First-principles data

We ran r²SCAN+D3(BJ) on zirconium diselenide (ZrSe2) in P21/c and found that its average volume per atom is 23 Å^3/atom.

When Li2BiSbO6 in R3 is calculated with rSCAN, the conduction-band effective mass is 0.49 m0.

When a wurtzite indium(III) phosphide(10-10) slab in P63mc (3.6 Å film) is calculated with PBE+D3, the ionisation energy is 5.3 eV. In the lab, InP (F-43m) shows an ionisation energy of 5.7 eV (photoemission threshold).

When Zn3CdSSeTe2 in Pmm2 is calculated with GGA-PBE, the avg. distance from Zn to its 4 NNs is 2.573 Å.

When the (11-20) surface of TaSiC2 in R3m (9.6 Å film) is calculated with GGA-PBE, the work function φ is 4.0 eV.

We ran r²SCAN on NbV3O8 in Pmm2 (remark: doubtful: it includes the strain energy of another functional's geometry) and found that its enthalpy of formation is -2.6 eV/atom.

When Zr2SnSiO8 in P-1 is calculated with GGA-PBEsol (remark: doubtful), the conduction-band effective mass is 1.16 m0.

When a Si2CGe(11-20) slab in R3m (5.0 Å film) is calculated with GGA-PBEsol, the separation of the film's two opposite outermost atomic planes is 4.694 Å and the closest atom–atom distance is 1.800 Å.

When Fe2Co in Fmmm is calculated with GGA-PBE (remark: doubtful), the density of electronic states g(E) within roughly 0.2 eV on either side of the Fermi level is 0.665 states/eV per atom.

When the (001) surface of VW2Si6 in Immm (9.5 Å film) is calculated with r²SCAN, the density of electronic states g(E) within roughly 0.2 eV on either side of the Fermi level is 0.494 states/eV per atom.

We ran revPBE on SrAu2O4 in I41/a and found that its average volume per atom is 15 Å^3/atom. Experimentally, it has a volume of 13.88 Å³/atom (diffraction).

When In5AlAs2P4 in Pmm2 is calculated with GGA-PBEsol, the isotropic shear modulus μ (Hill approximation) is 32.44 GPa, the Young's modulus (Voigt–Reuss–Hill average) is 83.57 GPa, the highest zone-center phonon frequency of the computed cell is 408.6 1/cm, the E_mix (ref. In5AlP6 and In5AlAs6, both Pmm2) is 2.153 meV atom⁻¹, the Poisson's ratio from the Hill-averaged bulk and shear moduli is 0.288 and the empirical Vickers hardness estimate is 4.898 GPa.

We ran GGA-PBE on a Ge2SiN4(010) slab in P21/m (6.1 Å film) and found that its calculated E_g (direct) is 1.293 eV.

We ran HSE06@PBE on an elpasolite-type Cs2AgInF6(110) slab (12.7 Å film) and found that its ionisation energy is 7.6 eV.

When a sheet of Ga2TeSe in R3m (3 layers) is calculated with HSE06@PBE (remark: doubtful), the EA is 3.6 eV.

When manganese incorporated on the gallium sublattice (Mn_Ga) (site 3 of 5) in In3Ga5N8 in P3m1 (1 in 15) is calculated with r²SCAN (remark: doubtful: two programs disagree under PBEsol), the substitution energy E_sub is 1.1 eV.